{"formula": "MoPt3S8", "sg": "No. 12", "case": "on the lattice of MoPt3Se8", "xc": "rev-vdW-DF2", "calculated band gap [eV]": 0.00}
{"formula": "MgCd2Zn2O5", "sg": "No. 1", "case": "-3% biaxial strain in the (001) plane", "xc": "HSE", "calculated band gap [eV]": 1.91}
{"formula": "Ti4Nb5", "sg": "No. 164", "xc": "HSE", "calculated band gap [eV]": 0.00}
{"formula": "GaAlSb2", "sg": "Pmm2", "xc": "r²SCANh", "calculated band gap [eV]": 1.36}
{"formula": "Hg2Zn5S7", "sg": "No. 119", "xc": "GGA-PBEsol", "calculated band gap [eV]": 0.75}
{"formula": "Hf3C2Sb", "sg": "P63/mmc", "case": "+1.5% biaxial strain in the (0001) plane, other dimensions held", "xc": "r²SCAN", "calculated band gap [eV]": 0.00}
{"formula": "Ag2CdGeSSe3", "sg": "No. 38", "xc": "HSE", "calculated band gap [eV]": 1.05}
{"formula": "Cs2AgRhCl6", "sg": "No. 225", "case": "on the lattice of Rb2AgRhCl6", "xc": "HSE", "calculated band gap [eV]": 2.33}
{"formula": "Ru6Cu2IrCo6", "sg": "No. 8", "case": "+0.8% uniaxial strain along [001]", "xc": "HISS", "remark": "not the ground state", "calculated band gap [eV]": 0.00}
{"formula": "TaNb5P6", "sg": "No. 38", "case": "-3% biaxial strain in the (100) plane", "xc": "r²SCAN", "calculated band gap [eV]": 0.00}
{"formula": "beta-bismuth ferrite", "case": "at 4 GPa", "xc": "HSE", "remark": "not the ground state", "calculated band gap [eV]": 1.96}
{"formula": "Au4Mg3", "sg": "No. 71", "case": "on the lattice of Au4Ag3", "xc": "HSE", "calculated band gap [eV]": 0.00}
{"formula": "MoZrCN", "sg": "No. 99", "xc": "OFR2", "calculated band gap [eV]": 0.00}
{"formula": "W2MoSe6", "sg": "No. 187", "case": "+1.5% biaxial strain in the (0001) plane", "xc": "GW (G₀W₀@HSE06)", "calculated band gap [eV]": 1.52}
{"formula": "BaAl2SnO6", "sg": "No. 123", "case": "at 8 GPa", "xc": "LDA", "calculated band gap [eV]": 0.00}
{"formula": "FePd4Ni4", "sg": "No. 139", "case": "-1.5% biaxial strain in the (110) plane", "xc": "PBEsol+DMFT", "calculated band gap [eV]": 0.00}
{"formula": "Nb3Ni4", "sg": "No. 139", "xc": "SOGGA", "calculated band gap [eV]": 0.00}
{"formula": "Be8CoIrAl2", "sg": "P-4m2", "xc": "HSE", "remark": "doubtful: the k-points may have missed a band edge, or a crossing of bands", "calculated band gap [eV]": 0.75}
{"formula": "TiSn3S7Se", "sg": "R3m", "case": "+1% uniaxial strain along [0001]", "xc": "B1WC", "calculated band gap [eV]": 1.34}
{"formula": "KRbU2O6", "sg": "No. 225", "case": "+3% uniaxial strain along [111]", "xc": "HSE", "calculated band gap [eV]": 3.39}
{"formula": "Ti2InTe4", "sg": "No. 10", "case": "on the lattice of Zr2InTe4", "xc": "GGA-PBEsol", "calculated band gap [eV]": 0.00}
{"formula": "Ta12RhAuSb2", "sg": "Pmm2", "case": "-0.8% biaxial strain in the (001) plane", "xc": "GGA-PBEsol", "calculated band gap [eV]": 0.00}
{"formula": "monoclinic KO3Cl", "xc": "TPSS", "calculated band gap [eV]": 5.72, "lab value": "band gap 8.0 eV (reflection and photoemission yield spectra)"}
{"formula": "Y4Pb3Si5", "sg": "No. 5", "xc": "HSE", "calculated band gap [eV]": 0.00}